Computed values

* TiCs2Br4I2 (Immm, no. 71): M08-HX calculated band gap 5.1 eV [measured: TiCs2Br4I2 (alloy, Fm-3m): optical gap = 1.13 eV (indirect optical onset)]
* C4H6 (C2/m, no. 12), (001)-plane biaxial strain: -0.75%: HSE06+D3(BJ) calculated band gap 6.1 eV
* A15 V3Ge (Pm-3n, no. 223), under uniaxial strain of +3% in the [110] direction, other dimensions fixed: DFT-PBEsol calculated band gap 0.0 eV [measured: unstrained V3Ge (Pm-3n): band gap = 0 eV (a metal, no gap)]
* Al5Co6Nb (Cmmm, no. 65): hybrid DFT (HSE06) calculated band gap 0.0 eV
* Hg3Pt2Y3 (P-62m, no. 189): HSEsol calculated band gap 0.0 eV
* GaRu4 (I4/m, no. 87): N12 calculated band gap 0.0 eV
* ScNb3C2P2 (P3m1), +1% uniaxial strain along [1-100]: DFT (r2SCAN) calculated band gap 0.0 eV
* CuSe2F (C2221): DFT (LDA) calculated band gap 0.0 eV
* NbW2Mo4 (C2/m): DFT (r2SCAN) calculated band gap 0.0 eV
* Ru7In3 (C2/m): DFT-PBEsol calculated band gap 0.0 eV
* rock-salt TlCl (Fm-3m, no. 225), (110)-plane biaxial strain: -2%: GW (G0W0@r²SCAN) calculated band gap 3.5 eV [measured: unstrained TlCl (Pm-3m): band gap = 3.2 eV (single crystal, luminescence excitation spectra)]
* ZnPb5Se6 (C2/m, no. 12): HSE12 calculated band gap 1.3 eV
* Ru5Cu2Ag (Cm, no. 8): hybrid DFT (HSE06) calculated band gap 0.0 eV
* Ag2ScNaCl6 (R3, no. 146), 6 GPa: hybrid DFT (HSE06) calculated band gap 4.6 eV
* ordered Y2Hf1.5Zr1.5O9 (Cm, no. 8): hybrid DFT (HSE06) calculated band gap 4.5 eV
* VNaCs2I6 (P-3m1, no. 164), +1.5% [1-100]/[0001] shear strain: PBEsol+DMFT calculated band gap 0.4 eV
* Cu4AgIr3 (Cm, no. 8), (001)-plane biaxial strain: -1%: DFT-PBEsol calculated band gap 0.0 eV
* WMo3S6Se2 (Imm2): DFT (LDA) calculated band gap 0.7 eV
* Ti7Ni6 (R-3m), -0.75% biaxial strain in the (0001) plane: hybrid DFT (HSE06) calculated band gap 0.0 eV
* PtWSe4 (C2/m, no. 12): hybrid DFT (HSE06) calculated band gap 0.0 eV
* ZnYKCl6 (P312, no. 149): r²SCANh calculated band gap 5.8 eV
* C10H6Br2N4 (P-1, no. 2): DD-PBE0 calculated band gap 3.6 eV
* GaAlCu2Y (I4mm, no. 107), 5 GPa: vdW-DF2 calculated band gap 0.0 eV
* AlCoNbLi (F-43m, no. 216), under uniaxial strain of -2.4% in the [110] direction, other dimensions fixed: DFT (r2SCAN) calculated band gap 0.6 eV
* Be3N2 (P63/mmc, no. 194), (0001)-plane biaxial strain: +3%: hybrid DFT (HSE06) calculated band gap 4.8 eV [measured: Be3N2 (Ia-3): band gap = 3.8 eV (film, ellipsometry)]
* ordered Rb0.5Li1.5S (C2/m, no. 12): AM05 calculated band gap 3.1 eV
* Zn3Mg3Se5Te (P3m1, no. 156): DFT (LDA) calculated band gap 0.6 eV
* MgSr2O2I2 (C2/m, no. 12), (001)-plane biaxial strain: +1%: EV93 calculated band gap 4.0 eV
* VRu3 (P63/mmc), +1.8% shear strain between [0001] and [11-20]: DFT (r2SCAN) calculated band gap 0.0 eV
* WSr3S6 (C2/m, no. 12): WC calculated band gap 0.3 eV
* double perovskite PtNiLa2O6, AFM, alternating (001) planes: DFT (r2SCAN) (remark: doubtful) calculated band gap 1.6 eV
* Cu4AuIr (Pmmm, no. 47): DFT (LDA) calculated band gap 0.0 eV